| Formula | Space group | System | Functional | Calculated band gap [eV] | experimental value |
|---|---|---|---|---|---|
| Sr₂BaSi₆N₂O₁₂ | No. 147 | - | r²SCAN+rVV10 | 5.29 | - |
| Sb₂Te₃ (diantimony tritelluride) | No. 166 | isolated sheet, 3-layer | DFT (PBE) | 0.28 | bulk Sb2Te3 (rhombohedral, R-3m): band gap = 0.3 eV |
| ordered W₀.₇₅Mo₀.₂₅Te₀.₇₅Se₁.₂₅ | No. 6 | - | DFT-LDA | 0.00 | - |
| Ti₂HfN₂O | No. 107 | (110) face, 4.3 Å thin film | DFT-LDA | 0.00 | - |
| orthorhombic tridymite (silicon(IV) oxide) | No. 20 | (110) face, 13.2 Å thin film | DFT (PBE) | 1.59 | bulk SiO2 (phase not stated): band gap = 9.1 eV (298 K) |
| Co₆ZrYB₄ | No. 191 | - | DFT (PBEsol) | 0.00 | - |
| Ag₂Sc | - | (001) thin film, thickness of about 14 Å, with substitution of the outermost Ag by Zn | DFT-LDA | 0.00 | - |
| ordered BiSbSe₀.₅Te₂.₅ | No. 6 | isolated sheet, 2-layer | DFT-LDA | 0.40 | - |
| SiC3 | R3m | - | HSE06@PBE | 2.37 | - |
| GaScO₃ | No. 12 | (001) face, 11.7 Å thin film | DFT-LDA | 2.31 | - |
| SrTiO₃ (strontium titanium trioxide) | No. 127 | - | HSE06 hybrid DFT | 3.33 | SrTiO3 (perovskite, Pm-3m): band gap = 3.26 eV |
| SnSrP | - | (100) thin film, thickness: approx. 9 Å, indexing: ordered cell | r²SCAN+rVV10 | 0.00 | - |
| ordered In₀.₅Ga₀.₅AlO₃ | No. 8 | - | HSE06@PBE | 4.38 | - |
| BiLiBr₄ | No. 12 | - | PBE+D3(BJ) | 2.42 | - |
| layered hexagonal aluminium nitride | - | (112̄0) face, 9.9 Å thin film | HSE06 hybrid DFT | 3.08 | bulk AlN (wurtzite, P63mc): band gap = 6.2 eV (300 K, direct) |
| In3GaSe4 | Pm | - | HSE06+D3(BJ)-ATM | 1.06 | - |
| ordered Hf₀.₂₅Zr₀.₂₅Ti₀.₅O₂ | No. 6 | - | PBE0 | 5.18 | - |
| orthorhombic germanium(II) sulfide | - | isolated sheet, 3-layer | vdW-DF-cx | 1.47 | GeS (Pnma): band gap = 1.6 eV (nanostructure, 60 layers, absorption edge) |
| AlH₃ (aluminum trihydride) | No. 58 | (010) face, 11.0 Å thin film | DFT (PBEsol) | 2.74 | bulk AlH3 (R-3c): optical gap = 3.72 eV (powder, UV-vis diffuse reflectance absorption edge) |
| ordered ZnSe₀.₅S₀.₅ | No. 156 | (112̄0) face, 5.8 Å thin film | r2SCAN meta-GGA | 3.01 | - |
| ε-copper(I) antimonide | No. 59 | (100) face, 4.3 Å thin film | DFT (PBE) | 0.00 | - |
| ordered In₀.₅Ga₀.₅S₀.₅Se₀.₅ | No. 160 | isolated sheet, layer count 1 | PBE0@PBE | 2.94 | - |
| As2S3 | Pnma | - | PBE0@PBE | 2.41 | As2S3 (phase not stated): band gap = 2.5 eV (single crystal, indirect, optical absorption) |
| Al₂CaSi₂ | - | (112̄0) thin film, thickness of about 8 Å, with substitution of the outermost Ca by Li | DFT (PBE) | 0.00 | - |